LiNbS3 in R-3 was studied in PBEsol, where its bulk modulus B equals 41 GPa.

Within LDA, Ga7AlTe3Se5 in P3m1 (at 4 GPa) is found to have a theoretical band-gap energy of 0.26 eV.

K2CdGeO4 in I-4 was studied in HSE06, where its enthalpy of formation equals -1.66 eV atom⁻¹.

Within LDA, hexagonal Ni<sub>7</sub>Si in No. 187 is found to have an enthalpy of formation of -0.24 eV atom⁻¹.

rhombohedral W<sub>2</sub>PtAl<sub>3</sub> in No. 166 (constrained to the Ta<sub>2</sub>PtAl<sub>3</sub> lattice) was studied in HSEsol+SOC, where its theoretical band-gap energy equals 0.00 eV.

rhombohedral Sn<sub>7</sub>S<sub>2</sub>Se<sub>2</sub>Te<sub>3</sub> in No. 166 (-2.4% equibiaxial strain in (0001)) was studied in r²SCAN, where its total energy per atom referenced to zero strain equals 7.475 meV/atom and its mean biaxial stress (tension positive) equals -1.766 GPa.

Within r²SCAN, tetragonal ordered Al<sub>0.5</sub>Ga<sub>0.5</sub>Te in No. 129 (-1.5% equibiaxial strain in (001)) is found to have a V/N of 24.5 Å3/atom.

Within DD-RSH-CAM, orthorhombic ordered Rb<sub>2</sub>Zr<sub>0.5</sub>Ti<sub>0.5</sub>Sb<sub>2</sub> in No. 23 is found to have a theoretical band-gap energy of 0.86 eV.

Within SOGGA11, monoclinic Al<sub>5</sub>InNP<sub>3</sub>As<sub>2</sub> in No. 6 is found to have a Hill-averaged shear modulus G<sub>H</sub> of 35.80 GPa, a polycrystalline Young's modulus (Hill) of 94.15 GPa, a Poisson's ratio ν<sub>H</sub> in the Hill approximation of 0.315, a Vickers hardness H<sub>V</sub> from an empirical formula of 5.406 GPa, a longitudinal sound speed in the polycrystalline material of 6.156 km s⁻¹ and a transverse acoustic velocity v<sub>T</sub> in polycrystalline form of 3.199 km s⁻¹.

Within HSEsol, Ga3B3As4P2 in P3m1 is found to have a theoretical band-gap energy of 0.79 eV.

Within r²SCAN, MgV2ZrO6 in R3 (spins ferromagnetic) is found to have a max. atomic spin moment m<sub>s</sub> of 1.869 Bohr magnetons.

CdMg2S2Se in R3m was studied in r²SCAN (remark: without LO-TO splitting), where its maximum zone-center phonon frequency (no LO-TO splitting) equals 345 cm^-1.

Within B3PW91, α-SrSiO3 in C2/c (-1.2% uniaxial strain along [010]) is found to have a theoretical direct gap E<sub>g</sub>,dir of 6.834 eV.

Within optB88-vdW, monoclinic BaSr<sub>2</sub>Ag<sub>3</sub>O<sub>6</sub> in No. 12 is found to have a mean density of states in a window of roughly ±0.4 eV centred on E<sub>F</sub> of 0.176 states/eV per atom.

Within PBEsol, B19 WIr in No. 51 is found to have a V/N of 14.7 Å3/atom. Experimentally, it has a volume of 14.78 Å³/atom (diffraction).

orthorhombic Nb<sub>2</sub>Si<sub>2</sub>CGe<sub>3</sub> in No. 35 was studied in PET-MAD-S 1.6 (machine-learned potential), where its frequency of the lowest Γ-point optical mode (negative values denote imaginary frequencies) equals 36.97 cm^-1.

monoclinic SrMgAg<sub>2</sub>Au<sub>3</sub> in No. 5 was studied in r²SCAN, where its mean density of states in a window of roughly ±0.2 eV centred on E<sub>F</sub> equals 0.313 states/eV per atom, its Hill-averaged shear modulus G<sub>H</sub> equals 25.68 GPa, its polycrystalline Young's modulus (Hill) equals 69.74 GPa, its Poisson's ratio ν<sub>H</sub> in the Hill approximation equals 0.358, its longitudinal sound speed in the polycrystalline material equals 3.293 km s⁻¹ and its transverse acoustic velocity v<sub>T</sub> in polycrystalline form equals 1.548 km s⁻¹.

triclinic C<sub>3</sub>H<sub>6</sub>N<sub>10</sub>Se<sub>3</sub> in No. 1 (under 2 GPa) was studied in rVV10, where its theoretical band-gap energy equals 0.22 eV.

monoclinic La<sub>2</sub>Pd<sub>4</sub>Pt<sub>2</sub>Al in No. 12 (ε_[001] = +1.2%, uniaxial) was studied in r²SCAN, where its V/N equals 19.1 Å3/atom.

CaSiCl6 in Fm-3m was studied in HSE06 (remark: doubtful), where its directionally averaged hole effective mass (harmonic mean) equals 1.702 m0.

Within SevenNet-0 (machine-learned potential), tetragonal LuBiK<sub>2</sub>F<sub>8</sub> in No. 123 is found to have a C<sub>44</sub> of 19.46 GPa, a Poisson's ratio ν<sub>H</sub> in the Hill approximation of 0.293, a longitudinal sound speed in the polycrystalline material of 4.279 km s⁻¹, a transverse acoustic velocity v<sub>T</sub> in polycrystalline form of 2.315 km s⁻¹ and a Debye temperature derived from elastic moduli of 306.4 K.

tetragonal ordered Mg<sub>0.2</sub>Zn<sub>0.8</sub>S<sub>0.8</sub>Te<sub>0.2</sub> in No. 119 (constrained to the MgCd<sub>4</sub>S<sub>4</sub>Te lattice) was studied in MS2, where its CBM effective mass equals 0.15 m0.

tetragonal SrCd<sub>4</sub>Ge<sub>3</sub> in No. 123 was studied in r²SCAN, where its enthalpy of formation equals -0.19 eV atom⁻¹.

tetragonal Y<sub>2</sub>MnPt<sub>4</sub>As<sub>3</sub> in No. 115 was studied in mBEEF, where its mean density of states in a window of roughly ±0.2 eV centred on E<sub>F</sub> equals 0.524 states/eV per atom, its spin polarisation in the vicinity of the Fermi level equals 15.22 % and its max. atomic spin moment m<sub>s</sub> equals 4.058 Bohr magnetons.